First-principles data

Q: What does HSE06 hybrid DFT give for monoclinic Al5H6C3(PO4)5 in No. 4?
A: The V/N is 13 A^3/atom.

Q: What does r2SCAN meta-GGA give for orthorhombic NdAlO3 in No. 74?
A: The V/N is 11 A^3/atom.
Measurements on NdAlO3 (R-3c) find a volume of 10.69 Å³/atom (diffraction).

Q: What does r2SCAN meta-GGA give for hexagonal Co2Pt7 in No. 193?
A: The V/N is 15 A^3/atom.

Q: What does HSE06 hybrid DFT give for CoInGaO4 in P2/m?
A: The V/N is 12 A^3/atom.

Q: What does r2SCAN meta-GGA give for Ca3Pd12Ag in Pmmm?
A: The V/N is 17 A^3/atom.

Q: What does r2SCAN meta-GGA give for orthorhombic Li3LaN2 in No. 26?
A: The V/N is 12 A^3/atom.

Q: What does r2SCAN meta-GGA give for hexagonal TiPt3 in No. 194?
A: The V/N is 15 A^3/atom.
As measured, TiPt3 (P-3m1) has a volume of 14.61 Å³/atom (diffraction).

Q: What does r2SCAN+rVV10 give for triclinic Ge4Te3Se4 in No. 2?
A: The V/N is 29 A^3/atom.

Task: estimate the HSE06 hybrid DFT result for Cs2TiW2TeO12 in C2/m.
Answer: V/N 15 A^3/atom

Task: estimate the r2SCAN+U result for rhombohedral Ni10Co5O16 in No. 166.
Answer: V/N 9 A^3/atom

Task: estimate the r2SCAN+rVV10 result for Mg2Sb4SiBr8 in P3m1.
Answer: V/N 32 A^3/atom

Q: What does DFT (PBEsol) give for trigonal CoNiGa2Ge in No. 156?
A: The V/N is 13 A^3/atom.